Simulation summary

Al$_2$GaP$_3$ in I$\bar{4}$m2, tetragonal, +2% biaxial strain parallel to (100) by GGA-PBEsol → hole mass (harmonic mean over directions) 0.294 m_e, energy relative to the unstrained cell 8.746 meV/atom, mean in-plane stress, positive in tension 3.443 GPa
BeSc3PS4 in P-43m by PET-OMat-S (machine-learned potential) → formation energy -1.35 eV/atom
InSbSe$_3$ in R3m, rhombohedral, -0.75% biaxial strain parallel to (0001) by MACE-MPA-0+D3(BJ) (machine-learned potential) → volume 25.3 Å³/atom
Ni$_3$PdFe$_2$Mn$_2$ in P4mm, tetragonal by GGA-PBEsol → magnetic moment 1.86 μB/atom
calcite-type InBO3 in R-3c, -1.5% biaxial strain in the (0001) plane by GGA-PBE → energy relative to the unstrained cell 4.597 meV/atom, mean in-plane stress, positive in tension -4.493 GPa
TlAlH4 in I4/mcm, +4.5% biaxial strain in the (001) plane by PW91 (remark: doubtful: the gap is so narrow that the bands may be inverted) → electron effective mass 0.29 m_e
SnCuAg$_2$ in Pmm2, orthorhombic, +3% biaxial strain parallel to (010) by PET-OMAD-S (machine-learned potential) → volume 17.2 Å³/atom
SiGe in R-3m, -1% biaxial strain in the (0001) plane by Tersoff (force field) (remark: without LO-TO splitting) → highest zone-center phonon 506 cm-1 [experiment: Si0.5Ge0.5 (diamond-type random alloy, Fd-3m): highest zone-centre phonon = 490 cm⁻¹ (film, 300 K, Raman scattering)]
HfYN$_2$ in P4/mmm, tetragonal by PET-OMat-S (machine-learned potential) (remark: without LO-TO splitting) → highest zone-center phonon 534 cm-1
α-SnSe in Pnma, orthorhombic, +1.5% strain applied along the [100] axis by rev-vdW-DF2 → energy relative to the unstrained cell 0.964 meV/atom, uniaxial stress, positive in tension 0.766 GPa
ordered Cd$_{0.75}$Zn$_{0.25}$S$_{0.75}$Se$_{0.25}$ in R3m, rhombohedral by GGA-PBEsol → hole mass (harmonic mean over directions) 0.269 m_e, shear modulus (Hill average) 19.92 GPa, Young's modulus (Hill average) 54.03 GPa, elastic constant C11 94.26 GPa, elastic constant C12 48.08 GPa
BaF$_2$ in Fm$\bar{3}$m, cubic, at the lattice parameters of SrF$_2$ by GGA-PBEsol → mean distance to the nearest neighbour 2.497 Å, mean distance from the Ba site to its 8 nearest neighbours 2.497 Å